PET-MAD-S 1.6 (machine-learned potential) predicts that CuPt (space group P4/mmm) has a volume of 13.5 Å^3/atom. PBE+D4 predicts that cubic double perovskite Sr<sub>2</sub>AlSbO<sub>6</sub> (under uniaxial strain of +1.5% in the [110] direction) has a volume of 12.3 Å^3/atom. PBE gives TlTe (space group I4/mcm) a volume of 34.2 Å^3/atom. In experiments on it, the volume is 32.37 Å³/atom (diffraction). PBE predicts that ZrTi<sub>3</sub>Si<sub>4</sub> (space group Pmm2) (at a pressure of 5 GPa) has a volume of 14.9 Å^3/atom. PBE+U gives Mn2Ge2O7 (space group C2/m) a volume of 12.6 Å^3/atom. LDA gives chalcopyrite AgGaS2 (space group I-42d) a volume of 20.5 Å^3/atom. In experiments on it, the volume is 21.30 Å³/atom (diffraction). LDA predicts that Pt<sub>3</sub>PdGe<sub>2</sub>Si<sub>2</sub> (space group Pm) (at a pressure of 2 GPa) has a volume of 15.0 Å^3/atom. RPBE+D4+SOC predicts that zinc-blende ZnSe (space group F-43m) has a volume of 22.5 Å^3/atom. When it is measured, the volume is 22.55 Å³/atom (diffraction).